DFT results

1. NiRh2 (space group Immm, #71): DFT-r2SCAN E_f 0.05 eV atom⁻¹
2. CuAsS (space group P-3m1): RPA@r²SCAN E_f -0.18 eV atom⁻¹; vs observed: CuAsS (Pnma): formation enthalpy = -64.3 kJ/mol, or -0.222 eV per atom (at 298 K, by electromotive force measurements)
3. TiZnAl (space group P-6m2, #187): DFT-PBEsol E_f -0.33 eV atom⁻¹
4. TiTa4 (space group R-3m, #166): RPA@r²SCAN E_f 0.04 eV atom⁻¹
5. Ag2NaAsSe4 (space group I-4, #82): SevenNet-0 (machine-learned potential) E_f -0.28 eV atom⁻¹
6. SrSbPO6 (space group P312, #149): DFT-PBEsol E_f -2.21 eV atom⁻¹
7. TlHCl (space group I4/mmm, #139): PET-MAD-S 1.6 (machine-learned potential) E_f -0.76 eV atom⁻¹
8. Cu2InAlSeS3 (space group P1): DFT-PBEsol E_f -0.63 eV atom⁻¹